Q: What does r2SCAN give for Ta₅B₆ (Cmmm)?
A: The volume per atom is 11 Å^3/atom.
In the lab, Ta5B6 (Cmmm) shows a volume of 10.61 Å³/atom (diffraction).

Q: What does PET-MAD give for Sc₆Sb₅Te (C2/m) (temperature: 1200)?
A: The maximum minus minimum axial CTE (300–1200 K, uMLIP MD) is 0.4 ppm/K.